Q: What does PBE+D3(BJ) give for AlB2N3 in P63/mmc (at 1.5 GPa)?
A: The lowest zone-center optical phonon frequency (negative if imaginary) is -319.1 cm⁻¹.

Q: What does GGA-PBEsol give for β-quartz germanium oxide?
A: The lowest zone-center optical phonon frequency (negative if imaginary) is -109.1 cm⁻¹, the average high-frequency dielectric constant is 2.813, the direction-averaged n(0) is 1.677 and the birefringence n_∥ − n_⊥ relative to the optic axis is 0.012.
Experimentally, GeO2 (P42/mnm) has an electronic permittivity of 4.1 (in the basal plane). Experimentally, GeO2 (amorphous) has a refractive index of 1.607 (at 589 nm). Experimentally, GeO2 (hexagonal, P3121) has a size of the birefringence of 0.04.

Q: What does GGA-PBE give for Li2 Nb1 S6 Ta1 in R3?
A: The lowest zone-center optical phonon frequency (negative if imaginary) is 63.77 cm⁻¹.

Q: What does GGA-PBE give for H4 Li2 Pd1 in I4/mmm?
A: The lowest zone-center optical phonon frequency (negative if imaginary) is 203.5 cm⁻¹ and the average high-frequency dielectric constant is 4.794.

Task: estimate the rVV10 result for Mo1 Te4 W1 in Pmma.
Answer: lowest zone-center optical phonon frequency (negative if imaginary) 21.75 cm⁻¹

Q: What does MACE-MPA-0 (machine-learned potential) give for RhCo in P3m1?
A: The lowest zone-center optical phonon frequency (negative if imaginary) is 90.21 cm⁻¹.

Task: estimate the GGA-PBEsol result for α-tin in Fd-3m (-1.5% isotropic strain within the (001) plane).
Answer: lowest zone-center optical phonon frequency (negative if imaginary) 185.2 cm⁻¹

Q: What does r²SCAN give for IrCo3Si4 in R3 (+1% uniaxial strain along [0001])?
A: The lowest zone-center optical phonon frequency (negative if imaginary) is 142.5 cm⁻¹.

Task: estimate the GGA-PBE result for Mg3 S1 Se1 Te1 in Imm2.
Answer: lowest zone-center optical phonon frequency (negative if imaginary) 51.36 cm⁻¹

Q: What does SevenNet-l3i5 (machine-learned potential) give for a sheet of Ge2NBr?
A: The lowest zone-center optical phonon frequency (negative if imaginary) is -34.01 cm⁻¹.

Q: What does GGA-PBEsol give for C1 Ge7 Sn8 in F-43m?
A: The lowest zone-center optical phonon frequency (negative if imaginary) is 35.92 cm⁻¹.

Task: estimate the PET-MAD-S 1.6 (machine-learned potential) result for B2 ruthenium monosilicide (+3% biaxial strain parallel to (110), zero out-of-plane strain).
Answer: lowest zone-center optical phonon frequency (negative if imaginary) 156.7 cm⁻¹

Task: estimate the SevenNet-l3i5 (machine-learned potential) result for O6 Pb2 Sn1 Zr1 in P4mm.
Answer: lowest zone-center optical phonon frequency (negative if imaginary) -56.95 cm⁻¹

Task: estimate the SevenNet-l3i5 (machine-learned potential) result for 2H-silicon carbide.
Answer: lowest zone-center optical phonon frequency (negative if imaginary) 236.4 cm⁻¹

Task: estimate the SevenNet-0 (machine-learned potential) result for Ti2Ta2Co5Ni in P4/mmm.
Answer: lowest zone-center optical phonon frequency (negative if imaginary) 50.20 cm⁻¹

Q: What does PET-OMAD-S+D3(BJ) (machine-learned potential) give for wurtzite indium(III) nitride in P6_3mc?
A: The lowest zone-center optical phonon frequency (negative if imaginary) is 77.85 cm⁻¹.

Task: estimate the PBE+D3(BJ) result for Ga2 In1 N3 in I-4m2.
Answer: lowest zone-center optical phonon frequency (negative if imaginary) 117.7 cm⁻¹

Task: estimate the SevenNet-0 (machine-learned potential) result for Ga2PBr in P4/mmm.
Answer: lowest zone-center optical phonon frequency (negative if imaginary) -210.8 cm⁻¹

Task: estimate the SevenNet-l3i5 (machine-learned potential) result for lanthanum tantalate (LaTaO4) in P-4m2.
Answer: lowest zone-center optical phonon frequency (negative if imaginary) -194.5 cm⁻¹

Q: What does PET-OMAD-S (machine-learned potential) give for B1 In1 N2 in P-6m2?
A: The lowest zone-center optical phonon frequency (negative if imaginary) is -689.5 cm⁻¹.

Q: What does GGA-PBEsol give for Al1 As1 Ga1 P1 in Pmm2 (+1% isotropic strain within the (001) plane)?
A: The lowest zone-center optical phonon frequency (negative if imaginary) is 60.05 cm⁻¹, the average high-frequency dielectric constant is 10.59 and the direction-averaged n(0) is 3.255.

Q: What does rev-vdW-DF2 give for O1 Pt1 S1 in P3m1?
A: The lowest zone-center optical phonon frequency (negative if imaginary) is 352.9 cm⁻¹.

Q: What does SevenNet-0 (machine-learned potential) give for Ge1 Ni2 Si1 in Pmc2_1?
A: The lowest zone-center optical phonon frequency (negative if imaginary) is 89.68 cm⁻¹.

Q: What does PBE+rVV10L give for AlB2-type lutetium diboride?
A: The lowest zone-center optical phonon frequency (negative if imaginary) is 355.2 cm⁻¹.

Q: What does GGA-PBE give for FeSn2 in P4/mmm?
A: The lowest zone-center optical phonon frequency (negative if imaginary) is 70.96 cm⁻¹.

Q: What does GGA-PBE give for Na2O in Fm-3m (+1.2% uniaxial strain along [111])?
A: The lowest zone-center optical phonon frequency (negative if imaginary) is 229.4 cm⁻¹, the average high-frequency dielectric constant is 3.255 and the direction-averaged n(0) is 1.804.

Task: estimate the PET-OMat-S (machine-learned potential) result for Fe2 O6 Pb1 Sn1 in P4/mmm.
Answer: lowest zone-center optical phonon frequency (negative if imaginary) -151.0 cm⁻¹

Task: estimate the revPBE result for spinel cadmium aluminate.
Answer: lowest zone-center optical phonon frequency (negative if imaginary) 133.0 cm⁻¹

Task: estimate the GGA-PBEsol result for α-Ti in P63/mmc (+0.5% biaxial strain in the (0001) plane).
Answer: lowest zone-center optical phonon frequency (negative if imaginary) 124.5 cm⁻¹

Task: estimate the GGA-PBEsol result for calcite-type magnesium carbonate.
Answer: lowest zone-center optical phonon frequency (negative if imaginary) 213.2 cm⁻¹

Q: What does PET-OMat-S (machine-learned potential) give for Al3 Ga4 N8 Sc1 in Pm?
A: The lowest zone-center optical phonon frequency (negative if imaginary) is 109.7 cm⁻¹.

Q: What does MACE-MPA-0 (machine-learned potential) give for TiTa8AlC6 in P-6m2?
A: The lowest zone-center optical phonon frequency (negative if imaginary) is 29.81 cm⁻¹.